First-principles data

Ni2GeO4 (Fd-3m), Cr substituting for Ge, 1 in 4
functional: r2SCAN0
calculated widest band gap in the vicinity of the Fermi level: 3.911 eV
calculated occupied-unoccupied gap: 3.911 eV
net spin magnetisation per cell: 18 μ_B
maximum site-projected spin moment: 1.845 μ_B

GaAl3N4 (P-1), neutral Al vacancy (site 2 of 3), 32-atom cell
functional: DFT (r2SCAN)
calculated widest band gap in the vicinity of the Fermi level: 3.035 eV
calculated occupied-unoccupied gap: 0.000 eV
experimental value: Al0.75Ga0.25N (alloy, wurtzite, P63mc): band gap = 5.25 eV (film, 300 K, deep-UV photoluminescence)

rhombohedral potassium cadmium bromide (K₄CdBr₆) (No. 167), Cuᵢ[0] center, 44-atom cell
functional: DFT (r2SCAN)
calculated widest band gap in the vicinity of the Fermi level: 1.956 eV
calculated occupied-unoccupied gap: 0.443 eV

2H-BaNiO₃ (No. 194), Rb_Ba center, 1 in 6
functional: mBJ
calculated widest band gap in the vicinity of the Fermi level: 2.724 eV
calculated occupied-unoccupied gap: 0.000 eV

orthorhombic magnesium zinc telluride (MgZn₂Te₃) (No. 36)
functional: r2SCAN+D3(BJ)-ATM
calculated widest band gap in the vicinity of the Fermi level: 2.103 eV
calculated occupied-unoccupied gap: 2.103 eV

orthorhombic K₃TaSe₂Po₂ (No. 42), Te_Po center, 1 in 8
functional: DFT (r2SCAN)
calculated widest band gap in the vicinity of the Fermi level: 1.610 eV
calculated occupied-unoccupied gap: 1.610 eV

orthorhombic cadmium mercury zinc selenide (CdHg₂Zn₂Se₅) (No. 22), Sb_Se center (next to 2 Hg and 2 Zn), 1 in 15
functional: r2SCAN+D3(BJ)
calculated widest band gap in the vicinity of the Fermi level: 0.284 eV
calculated occupied-unoccupied gap: 0.000 eV

monoclinic InTaO₄, Tl_In center, 25% Tl
functional: hybrid DFT (HSE06)
calculated widest band gap in the vicinity of the Fermi level: 4.528 eV
calculated occupied-unoccupied gap: 4.528 eV

1T-HfS2 (P-3m1)
functional: DD-r2SCANH
calculated widest band gap in the vicinity of the Fermi level: 2.101 eV
calculated occupied-unoccupied gap: 2.101 eV
experimental value: band gap = 1.96 eV (n-type)

β-PtO₂, Va_Pt[0] center, 24-atom cell
functional: hybrid DFT (HSE06)
remark: doubtful
calculated widest band gap in the vicinity of the Fermi level: 0.346 eV
calculated occupied-unoccupied gap: 0.346 eV
experimental value: PtO2 (P-3m1): band gap = 1.3 eV (film, optical)

triclinic Cd₃Hg₄STe₆ (No. 1), In_Hg center (site 2 of 4), 1 in 8
functional: hybrid DFT (HSE06)
calculated widest band gap in the vicinity of the Fermi level: 0.442 eV
calculated occupied-unoccupied gap: 0.000 eV

Ga2Al2NP3 (P1), neutral Ga-on-P antisite (site 2 of 3), 32-atom cell
functional: DD-r2SCANH
calculated widest band gap in the vicinity of the Fermi level: 0.577 eV
calculated occupied-unoccupied gap: 0.577 eV

orthorhombic potassium lanthanum titanium oxide (KLaTi₂O₆) (No. 44), N_O center (site 2 of 3), 1 in 24
functional: DD-RSH-CAM
calculated widest band gap in the vicinity of the Fermi level: 3.130 eV
calculated occupied-unoccupied gap: 3.130 eV
net spin magnetisation per cell: 1 μ_B
maximum site-projected spin moment: 0.740 μ_B

orthorhombic magnesium vanadium oxide (Mg₃V₂O₈) (No. 64), Cr_Mg center (site 1 of 2), 1 in 6
functional: hybrid DFT (HSE06)
calculated widest band gap in the vicinity of the Fermi level: 2.583 eV
calculated occupied-unoccupied gap: 0.108 eV
net spin magnetisation per cell: 4 μ_B
experimental value: undoped Mg3V2O8 (Cmce): optical gap = 3.85 eV (fundamental absorption boundary, optical absorption)

MgZn6S7 (R3m), Cl substituting for S (site 7 of 7), 1 in 21
functional: r2SCAN+D4
calculated widest band gap in the vicinity of the Fermi level: 2.495 eV
calculated occupied-unoccupied gap: 0.000 eV

rhombohedral strontium zinc platinum oxide (Sr₃ZnPtO₆) (No. 167), Sb_Pt center, 1 in 4
functional: hybrid DFT (HSE06)
remark: doubtful: the run may have ended in a false, metastable or unconverged electronic or spin state
calculated widest band gap in the vicinity of the Fermi level: 3.717 eV
calculated occupied-unoccupied gap: 0.000 eV

monoclinic sodium indium sulfide (Na₅InS₄) (No. 11)
functional: DFT (r2SCAN)
calculated widest band gap in the vicinity of the Fermi level: 2.597 eV
calculated occupied-unoccupied gap: 2.597 eV

orthorhombic ordered PbSe₀.₃₇₅Te₀.₆₂₅ (No. 25)
functional: hybrid DFT (HSE06)
calculated widest band gap in the vicinity of the Fermi level: 0.827 eV
calculated occupied-unoccupied gap: 0.827 eV

Al4NP2As (Pmm2)
functional: rVV10
calculated widest band gap in the vicinity of the Fermi level: 0.866 eV
calculated occupied-unoccupied gap: 0.866 eV

hexagonal Rb₂K₄SbBi (No. 187)
functional: HSE03
calculated widest band gap in the vicinity of the Fermi level: 0.377 eV
calculated occupied-unoccupied gap: 0.377 eV

monoclinic lanthanum scandium aluminum oxide (La₂ScAlO₆) (No. 14), Ca_Sc center, 1 in 4
functional: hybrid DFT (HSE06)
calculated widest band gap in the vicinity of the Fermi level: 5.788 eV
calculated occupied-unoccupied gap: 0.000 eV
maximum site-projected spin moment: 0.107 μ_B

triclinic Ag₃AsO₄ (No. 2), N_O center (2-fold site), 1 in 16
functional: hybrid DFT (HSE06)
calculated widest band gap in the vicinity of the Fermi level: 0.567 eV
calculated occupied-unoccupied gap: 0.567 eV
maximum site-projected spin moment: 0.327 μ_B
experimental value: Ag3AsO4 (P-43n): optical gap = 1.55 eV (from a Tauc plot for direct transitions, at an unstated temperature, by diffuse reflectance, on a powder)

triclinic cesium lithium titanium oxide (Cs₂Li₂TiO₄) (No. 2), Va_O[0] center (site 2 of 4), 36-atom cell
functional: hybrid DFT (HSE06)
calculated widest band gap in the vicinity of the Fermi level: 3.575 eV
calculated occupied-unoccupied gap: 1.960 eV

orthorhombic Al₇P₃As₃Sb (No. 44), Sb_As[0] center (site 1 of 3), 28-atom cell
functional: hybrid DFT (HSE06)
calculated widest band gap in the vicinity of the Fermi level: 1.481 eV
calculated occupied-unoccupied gap: 1.481 eV

monoclinic ordered Mg₀.₈₇₅Zn₀.₁₂₅O (No. 8), Oᵢ[0] center, 32-atom cell
functional: DFT (r2SCAN)
calculated widest band gap in the vicinity of the Fermi level: 3.417 eV
calculated occupied-unoccupied gap: 3.417 eV

monoclinic hafnium tin sulfide (HfSnS₄) (No. 12), Cl_S center (next to 2 Hf and 1 Sn), 1 in 24
functional: r2SCAN+rVV10
calculated widest band gap in the vicinity of the Fermi level: 0.523 eV
calculated occupied-unoccupied gap: 0.000 eV

rhombohedral thallium chromium fluoride (TlCrF₆) (No. 148), Cr_Tl[0] center, 32-atom cell
functional: hybrid DFT (HSE06)
calculated widest band gap in the vicinity of the Fermi level: 3.736 eV
calculated occupied-unoccupied gap: 3.736 eV
net spin magnetisation per cell: 15 μ_B
maximum site-projected spin moment: 2.871 μ_B

tetragonal cadmium mercury zinc telluride (CdHgZn₂Te₄) (No. 115), Ga_Hg center, 1 in 4
functional: DFT (PBEsol)
calculated widest band gap in the vicinity of the Fermi level: 0.372 eV
calculated occupied-unoccupied gap: 0.000 eV

tetragonal ZrOTe (No. 129), Se_Te center, 1 in 8
functional: HSE06+D3(BJ)
calculated widest band gap in the vicinity of the Fermi level: 1.376 eV
calculated occupied-unoccupied gap: 1.376 eV

monoclinic Zn₃AsBr₂I (No. 6), I_Br[0] center (2-fold site), 28-atom cell
functional: DFT (PBEsol)
calculated widest band gap in the vicinity of the Fermi level: 1.321 eV
calculated occupied-unoccupied gap: 1.321 eV

orthorhombic Mg₂ZnSSe₂ (No. 36), Cd_Zn center, 1 in 8
functional: DFT (r2SCAN)
calculated widest band gap in the vicinity of the Fermi level: 3.068 eV
calculated occupied-unoccupied gap: 3.068 eV

chalcopyrite CuAlTe₂, Cr_Al center, 1 in 8
functional: RS-DDH
calculated widest band gap in the vicinity of the Fermi level: 1.168 eV
calculated occupied-unoccupied gap: 0.000 eV
net spin magnetisation per cell: 3 μ_B
maximum site-projected spin moment: 3.595 μ_B
experimental value: undoped CuAlTe2 (chalcopyrite, I-42d): band gap = 2.06 eV (300 K)